With HSE06, we obtain for Cs2MgI4 (P21/m) a calculated E_gap of 4.6 eV. Calculations on monoclinic K₂SrSnI₆ (C2) with r2SCAN yield a magnetization M of 0.0 μB per atom. Calculations on antifluorite K₂Te with HSE06 yield a cell volume per atom of 46 Å³/atom. As measured, it has a volume of 45.15 Å³/atom (diffraction). Calculations on tetragonal TlSnSbO₆ (P4̄2₁m) with r2SCAN+rVV10 yield a magnetization M of 0.0 μB per atom. With r2SCAN+rVV10, we obtain for tetragonal K₂MgSiSe₄ (I4̄2m) a crystal density of 3.57 g/cc, an energy relative to the most stable decomposition products of -5 meV/atom and an E_coh per atom of 3.63 eV per atom. Calculations on BiAsO4 (I41/a) with HSE06 yield a calculated minimum direct energy gap of 4.57 eV. With HSE06, we obtain for orthorhombic TlVO₃ (Pnma) a calculated minimum direct energy gap of 4.11 eV. With r2SCAN, we obtain for tetragonal LiMnAs (P4/nmm) an incompressibility of 48 GPa. With r2SCAN+rVV10, we obtain for rhombohedral TlPt₂S₃ (R3̄m) a magnetization M of 0.0 μB per atom. With r2SCAN, we obtain for NaMo3Se3 (P63/m) a cell volume per atom of 21 Å³/atom. Calculations on ThCr2Si2-type LaIr₂Si₂ with r2SCAN yield a magnetization M of 0.0 μB per atom. With r2SCAN+rVV10, we obtain for cubic antiperovskite Ca₃SnN a cell volume per atom of 23 Å³/atom. With r2SCAN, we obtain for Sc2Pb (P63/mmc) a cell volume per atom of 24 Å³/atom. With r2SCAN, we obtain for orthorhombic CsVTeO₆ (Imma) a shear modulus of elasticity of 100 GPa and an E of 240 GPa. With r2SCAN, we obtain for cubic CrAsS (P2₁3) a largest atomic magnetic moment of 2.86 Bohr magnetons, a μ_0M of 0.66 T and an energy by which FM order is favored over the best competing order of 75 meV per magnetic atom. Calculations on monoclinic LiBPO₄F (Cc) (gap: HSE06) with the Bethe-Salpeter equation (on r2SCAN's bands, from HSE06's gap) yield an excitation energy of the lowest bright exciton (using the HSE06 band gap) of 7.51 eV. With r2SCAN+U, we obtain for monoclinic NaMnFeF₇ (C2/c) a formation energy of -2.8 eV per atom. With r2SCAN, we obtain for Sc2TiC3 (P63/mmc) (no spin) a formation energy of -0.7 eV per atom. Calculations on orthorhombic Ti₃SbN (Cmcm) with r2SCAN yield a shear modulus of elasticity of 63 GPa and an E of 166 GPa. Calculations on monoclinic BaS₂ (C2/c) with DD-r2SCANH with spin-orbit coupling yield a calculated E_gap of 3.4 eV. Measurements on BaS2 (C2/c) find a band gap of 2.72 eV (nanostructure, diffuse reflectance). Calculations on K2LiWCl6 (Fm-3m) with r2SCAN+rVV10 yield a cell volume per atom of 24 Å³/atom. Calculations on triclinic C₃HN₂Br₂ (P1̄) (spin-unpolarized) with r2SCAN+D4 yield a formation energy of 0.3 eV per atom. With r2SCAN, we obtain for rhombohedral Li₆Tc₄O₁₇ (R3̄) a magnetization M of 0.0 μB per atom. With r2SCAN+rVV10, we obtain for orthorhombic Cs₅NaSe₃ (Amm2) a crystal density of 4.39 g/cc, an energy relative to the most stable decomposition products of 23 meV/atom and an E_coh per atom of 2.76 eV per atom. With HSE06+D3, we obtain for TiSCl (Pmmn) a calculated minimum direct energy gap of 1.36 eV and a crystal density of 3.19 g/cc. Calculations on orthorhombic Mg₂VN₃ (Cmc2₁) with r2SCAN yield a crystal density of 3.27 g/cc, an energy relative to the most stable decomposition products of -120 meV/atom and an E_coh per atom of 4.90 eV per atom. With an optimally tuned hybrid with spin-orbit coupling, we obtain for orthorhombic Cs₂PbTa₂O₇ (Fmm2) a calculated E_gap of 4.5 eV. With r2SCAN+U, we obtain for tetragonal MgAlCrO₄ (P4₁22) a largest atomic magnetic moment of 2.45 Bohr magnetons, a μ_0M of 0.00 T and an energy by which FM order is favored over the best competing order of -16 meV per magnetic atom. With r2SCAN+rVV10, we obtain for monoclinic Cs₂O (P2₁/c) a cell volume per atom of 31 Å³/atom. Measurements on Cs2O (R-3m) find a volume of 33.10 Å³/atom (diffraction). With r2SCAN+rVV10, we obtain for tetragonal LiCuAs (P4/nmm) a crystal density of 5.01 g/cc, an energy relative to the most stable decomposition products of 116 meV/atom, an E_coh per atom of 3.25 eV per atom and a DOS at E_F of 0.48 per eV per atom. Calculations on monoclinic BaBiO(BO₃) (C2/m) with HSE06 yield a calculated minimum direct energy gap of 3.90 eV. With r2SCAN, we obtain for tetragonal WNi₂Ir (I4/mmm) a crystal density of 16.14 g/cc, an E_coh per atom of 6.18 eV per atom and a DOS at E_F of 0.81 per eV per atom.